| Compound | Symmetry | Case | Method | Electron affinity χ [eV] | observed |
|---|---|---|---|---|---|
| wurtzite InAs | - | (11-20) face, 10.7 Å slab | DFT (LDA) | 4.25 | InAs (F-43m): electron affinity = 4.9 eV |
| coloradoite (HgTe) | - | (110) face, 9.2 Å slab | HSEsol | 4.14 | HgTe (F-43m): electron affinity = 5.5 eV |
| ZrTiO4 | Pmma | (100) surface, 7.8 Å film | DFT (LDA) | 4.64 | - |
| MgHgZnTe3 | P3m1 | (11-20) surface, 4.5 Å film | PBE+D3 | 3.30 | - |